Calculated properties

| Compound | Symmetry | Case | Theory | Remark | Result | experiment |
|---|---|---|---|---|---|---|
| InGaS3 | No. 169 | - | r2SCAN+D3(BJ) | - | calculated widest gap near the Fermi level 2.682 eV; calculated gap between filled and empty levels 2.682 eV | band gap = 2.73 eV (imaging spectroscopic ellipsometry) |
| ZrNi8Zn3 | No. 156 | - | PBEsol | - | density of states within about 0.4 eV of the Fermi level 0.999 states/eV per atom | - |
| orthorhombic LaYO3 | Pnma | (001) surface, 11.7 Å film | HISS | - | ionization potential 6.2 eV | - |
| HfVGa | I4/mmm | W substituting for V, 1 in 10 | PET-OMat-S (machine-learned potential) | - | substitution energy 0.1 eV | - |
| SrCaZnAs2 | No. 36 | - | HSE06 | - | energy of formation -1.1 eV per atom | - |
| ZrSnS4 | No. 12 | neutral O_i center, 36-atom simulation cell | rVV10 | - | calculated widest gap near the Fermi level 0.857 eV; calculated gap between filled and empty levels 0.857 eV | - |
| cubic Laves phase LaAl2 | - | Pb_Al center, 1 in every 32 substituted | r2SCAN | - | substitution energy 0.3 eV | - |
| (001)-oriented RuAsTe surface | No. 14 | film thickness 8.8 Å | LDA | - | work function 4.8 eV | - |
| (110)-oriented Sc4Ru3Si surface | No. 123 | film thickness 4.6 Å | HSE06 | doubtful: it includes the strain energy of another functional's geometry | surface energy 1.9 J/m² | - |
| CaLaS2 | - | (110)-oriented slab, ≈12-Å-thick layer, film plane {100} in the underlying cubic frame, outermost Ca exchanged for Pb | PBEsol | - | mean distance to the nearest neighbour 2.798 Å; height between the outermost atoms 8.757 Å; distance from a replaced site to the nearest atom of the rest of the film 2.794 Å | - |
| Ba2MgF6 | No. 164 | - | HSE06 | - | calculated widest gap near the Fermi level 9.536 eV; calculated gap between filled and empty levels 9.536 eV | - |
| SrZrPd2 | P4/mmm | - | MACE-MPA-0 (machine-learned potential) | - | energy of formation -0.6 eV per atom | - |
| Ru12Al2Ga | No. 87 | - | PET-OMat-S (machine-learned potential) | - | volume 14 Å³ per atom | - |
| Ni3P | - | (001) film, about 10 Å thick, with Co for the outermost Ni | PBEsol+DMFT | - | largest lasting moment of a d shell in the paramagnet 0.789 μB; largest instantaneous moment of a d shell 1.514 μB; mass enhancement of the quasiparticles 1.978 | - |
| Mg3Pt12Bi | P4/mmm | neutral Pt vacancy (site 5 of 5), 32-atom cell | HSE06 | - | density of states within about 0.4 eV of the Fermi level 0.531 states/eV per atom | - |
| SrPd2SnAs | No. 67 | Si_As center, 1 in every 6 substituted | HSE06 | - | substitution energy 0.3 eV | - |
| Nb6RuIn | No. 200 | Cu_Ru center, 1 in every 4 substituted | mBEEF | doubtful: it includes the strain energy of another functional's geometry | substitution energy 1.6 eV | - |
| Mo3PtSe3STe4 | Cm | - | r2SCAN | - | density of states within about 0.4 eV of the Fermi level 0.318 states/eV per atom; energy of mixing from Mo3PtS4Te4 and Mo3PtSe4Te4 in the R3m structure 2.305 meV/atom | - |
| delafossite PdCoO2 | - | Be_Co center, 1 in every 7 substituted | r2SCAN | - | lattice constant a 2.804 Å; lattice constant c 17.66 Å; mean distance from the doped site to its 6 nearest neighbours 1.828 Å; change in volume per atom -2.011 % | - |
| (010)-oriented BiSO3F surface | No. 11 | film thickness 14.2 Å | HLE16 | - | electron affinity 4.3 eV | - |
| (110)-oriented Au2Al surface | No. 225 | film thickness 12.7 Å | EAM (force field) | - | surface energy 0.5 J/m² | - |
| (110)-oriented VRuRhZn surface | No. 216 | film thickness 4.2 Å | r2SCAN | - | mean distance to the nearest neighbour 2.349 Å; distance between the film's outermost nuclei 2.766 Å; shortest distance between two atoms 2.194 Å | - |
| Sr3Mg2Au4Ga2 | No. 164 | neutral V_Sr center (12-fold site), 33-atom simulation cell | HSE06 | - | density of states within about 0.4 eV of the Fermi level 0.430 states/eV per atom | - |
| (10-11)-oriented CaIr2O6 surface | No. 162 | film thickness 6.6 Å | PBEsol | - | density of states within about 0.2 eV of the Fermi level 0.648 states/eV per atom; spin polarisation near the Fermi level 6.32 %; largest spin moment on one atom 0.175 μB | - |
| ZrW2O8 | No. 12 | - | GW (G0W0@r2SCAN) | - | onset of strong absorption (10 per μm) 5.287 eV; reflectance at 589 nm 10.86 %; refractive index at 589 nm 1.983; extinction coefficient at 589 nm 0.000; refractive index at 193 nm 2.643; extinction coefficient at 193 nm 0.983 | - |
| AuCu4In | No. 216 | neutral Au_In center, 24-atom supercell, elemental reference states | r2SCAN | - | defect formation energy 0.4 eV | - |
| Ru2Co3 | No. 156 | Pd_Co center (site 4 of 6), 5.56% Pd-doped | PBEsol | - | lattice constant a 2.606 Å; lattice constant c 20.19 Å; mean distance from the doped site to its 12 nearest neighbours 2.565 Å; change in volume per atom 1.211 % | - |
| (001)-oriented Co3Ni surface | No. 59 | film thickness 12.8 Å | HSE06 | doubtful: it includes the strain energy of another functional's geometry | surface energy 1.4 J/m² | - |
| Pd2Si | P4/nmm | (100) surface, 9.3 Å film | TM | - | density of states within about 0.2 eV of the Fermi level 0.279 states/eV per atom | - |
| BaCa3Ag4Se2Te2F4 | No. 107 | - | r2SCAN | doubtful | hole mass (harmonic mean over directions) 0.546 m_e | - |
| Ga6Al2N7P | P3m1 | neutral N vacancy (site 4 of 7), 48-atom cell | r2SCAN | - | density of states within about 0.4 eV of the Fermi level 0.088 states/eV per atom | - |
| VPd7 | I4/mmm | (100) surface, 9.7 Å film | PBEsol | - | density of states within about 0.2 eV of the Fermi level 1.020 states/eV per atom; spin polarisation near the Fermi level 21.34 %; largest spin moment on one atom 0.920 μB | - |